{"formula": "AlNbO6Sr2", "sg": "I4/m, no. 87", "case": "uniaxially strained by +1.2% along [110]", "xc": "BEEF-vdW", "remark": "doubtful", "volume [Å³ per atom]": 12.2}
{"formula": "chalcopyrite As2GeZn", "sg": "I-42d, no. 122", "xc": "r²SCAN+D3(BJ)", "volume [Å³ per atom]": 22.2, "experiment": "volume 22.40 Å³/atom (diffraction)"}
{"formula": "SrCu5", "sg": "F-43m", "xc": "MACE-MPA-0 (machine-learned potential)", "volume [Å³ per atom]": 15.9, "experiment": "SrCu5 (P6/mmm): volume 16.21 Å³/atom (diffraction)"}
{"formula": "RuB2-type B2Os", "case": "under biaxial strain of -2% in the (001) plane", "xc": "HSEsol", "volume [Å³ per atom]": 8.6, "experiment": "unstrained B2Os (Pmmn): volume 9.14 Å³/atom (diffraction)"}
{"formula": "AgS2Y", "sg": "C2/m, no. 12", "xc": "HSE06 hybrid DFT", "volume [Å³ per atom]": 23.6}
{"formula": "CdHgS3SeZn2", "sg": "Amm2, no. 38", "case": "under biaxial strain of +1.5% in the (100) plane", "xc": "DFT (PBEsol)", "volume [Å³ per atom]": 23.1}
{"formula": "fluorite O2Th", "case": "external pressure of 3 GPa", "xc": "DFT (PBEsol)", "volume [Å³ per atom]": 14.1, "experiment": "O2Th (Fm-3m) at ambient pressure: volume 14.63 Å³/atom (diffraction)"}
{"formula": "BiSbTe3", "sg": "P21/m, no. 11", "xc": "optB88-vdW", "volume [Å³ per atom]": 37.8}
{"formula": "BaAuSn", "sg": "P63/mmc", "xc": "DFT (PBEsol)", "volume [Å³ per atom]": 30.8}
{"formula": "AuClI2Rb4", "sg": "P2/m, no. 10", "xc": "r2SCAN meta-GGA", "volume [Å³ per atom]": 44.6}
{"formula": "C2NaPtRb", "sg": "P3m1, no. 156", "xc": "r2SCAN meta-GGA", "volume [Å³ per atom]": 23.3}
{"formula": "As2GaInO8", "sg": "C2, no. 5", "xc": "DFT-LDA", "volume [Å³ per atom]": 13.7}
{"formula": "Cs2H2Pd", "sg": "I4/mmm, no. 139", "xc": "PET-OMat-S (machine-learned potential)", "volume [Å³ per atom]": 28.2}
{"formula": "Hf2TiNbN", "sg": "P4/mmm", "xc": "HSE06 hybrid DFT", "volume [Å³ per atom]": 16.5}
{"formula": "B3 BeTe", "case": "under biaxial strain of +1% in the (111) plane", "xc": "r2SCAN meta-GGA", "volume [Å³ per atom]": 23.1}
{"formula": "GaInN2Ti6", "sg": "Fm-3m, no. 225", "xc": "DFT (PBEsol)", "volume [Å³ per atom]": 13.9}
{"formula": "Al2BrClS2", "sg": "Cm, no. 8", "xc": "r²SCAN+D3(BJ)", "volume [Å³ per atom]": 25.0}
{"formula": "SiTi3Zn2", "sg": "P4/mmm, no. 123", "xc": "DFT-LDA", "volume [Å³ per atom]": 14.0}
{"formula": "Rb2SrOsO6", "sg": "Fm-3m", "xc": "HSE06 hybrid DFT", "volume [Å³ per atom]": 16.2}
{"formula": "Zn6S5O", "sg": "Pm", "xc": "MACE-MPA-0 (machine-learned potential)", "volume [Å³ per atom]": 18.7}
{"formula": "AgHf2Pd", "sg": "P4/mmm, no. 123", "xc": "DFT (PBEsol)", "volume [Å³ per atom]": 18.4}
{"formula": "As5GaIn4", "sg": "Imm2, no. 44", "case": "uniaxially strained by -1% along [100]", "xc": "PET-OMAD-S (machine-learned potential)", "volume [Å³ per atom]": 27.0}
{"formula": "AsCuNa2S4", "sg": "I-42m, no. 121", "xc": "r2SCAN meta-GGA", "volume [Å³ per atom]": 22.7}
{"formula": "Ag2Cl6PbSr", "sg": "R-3, no. 148", "xc": "SCAN+rVV10", "volume [Å³ per atom]": 28.3}